Computed values

| crystal | symmetry | case | functional | volume [Å³/atom] | observed |
|---|---|---|---|---|---|
| PdNiSi2 | No. 31 | (010) biaxial strain, ε = +1% | DFT (PBE) | 14.0 | - |
| CuInO3 | No. 160 | uniaxially strained by -2.4% along [0001] | DFT (PBEsol) | 11.3 | - |
| karrooite (MgTi2O5) | No. 63 | (001) biaxial strain, ε = +2% | rigid-ion Morse (force field) | 12.0 | unstrained MgTi2O5 (Cmcm): volume 11.37 Å³/atom (diffraction) |
| CuSn | P6/mmm | - | DFT (PBEsol) | 18.8 | CuSn (P63/mmc): volume 19.33 Å³/atom (diffraction) |
| diaspore (HAlO2) | - | - | DFT (PBE) | 7.6 | volume 7.38 Å³/atom (diffraction) |
| Zn3SnTe4 | No. 123 | - | DFT (PBE) | 26.3 | - |
| SnMgSi2O6 | No. 15 | - | DFT (r2SCAN) | 13.2 | - |
| phenacite-type Ge3N4 | - | (0001) biaxial strain, ε = -1.5% | DFT (PBEsol) | 12.3 | - |
| Co2PtNiSi4 | No. 6 | uniaxially strained by -1.2% along [010] | DFT (r2SCAN) | 12.5 | - |
| Zr4CdGeC2 | No. 187 | - | DFT (PBE) | 17.5 | - |
| NaCl-type LiH | - | (001) biaxial strain, ε = +1% | MACE-MPA-0 (machine-learned potential) | 8.1 | unstrained LiH (Fm-3m): volume 8.45 Å³/atom (diffraction) |
| AgFeO2 | No. 166 | - | PET-OMat-S (machine-learned potential) | 11.8 | volume 12.39 Å³/atom (diffraction) |
| In2Al4NP5 | No. 8 | uniaxially strained by -0.75% along [100] | PET-OMat-S (machine-learned potential) | 20.6 | - |
| KAlSnO4 | No. 159 | - | MACE-MPA-0 (machine-learned potential) | 18.5 | - |
| AuCu3Sn4 | No. 12 | (001) biaxial strain, ε = -0.8% | DFT (r2SCAN) | 19.5 | - |
| InGa2Al2P5 | No. 160 | (11-20) biaxial strain, ε = +3% | PET-MAD-S 1.6 (machine-learned potential) | 22.4 | - |
| L10 NiPd | No. 123 | P4/mmm site ordering, fraction of unlike pairs = 67% | DFT (PBEsol) | 12.6 | - |
| Co2Rh | No. 140 | - | PET-OMat-S (machine-learned potential) | 13.3 | - |
| In2Al4N5P | No. 156 | (0001) biaxial strain, ε = -1% | DFT (PBEsol) | 13.3 | - |
| MnCoPtNi | No. 47 | - | PET-OMat-S (machine-learned potential) | 12.5 | - |
| CsCl | No. 221 | (110) biaxial strain, ε = -4.5% | PET-OMAD-S (machine-learned potential) | 31.6 | unstrained CsCl (Pm-3m): volume 34.84 Å³/atom (diffraction) |
| SiGe2N4 | No. 122 | - | WC | 10.9 | - |
| Cs2FI | No. 127 | - | DFT (PBEsol) | 39.2 | - |
| HfSnTe4 | No. 82 | (001) biaxial strain, ε = +2.4% | DFT (PBE) | 41.9 | - |
| rock-salt LaS | Fm-3m | - | DFT (r2SCAN) | 25.5 | volume 24.24 Å³/atom (diffraction) |
| zinc-blende GaP | F-43m | - | DFT (r2SCAN) | 20.3 | volume 20.24 Å³/atom (diffraction) |
| ZnBi2O6 | No. 136 | - | DFT (PBE) | 13.5 | - |
| HfTiO4 | No. 7 | (001) biaxial strain, ε = +1% | PET-OMat-S (machine-learned potential) | 11.1 | - |
| AlCl3 | C2/m | +1% uniaxial strain along [010] | PBE+D3(BJ) | 22.5 | unstrained AlCl3 (C2/m): volume 22.09 Å³/atom (diffraction) |
| ScZn2Se3F | No. 187 | - | DFT (PBEsol) | 17.1 | - |
| Hf3Nb3C4 | No. 156 | - | MACE-MPA-0 (machine-learned potential) | 14.3 | - |
| HfZrN2 | Cm | - | DFT (PBE) | 11.9 | - |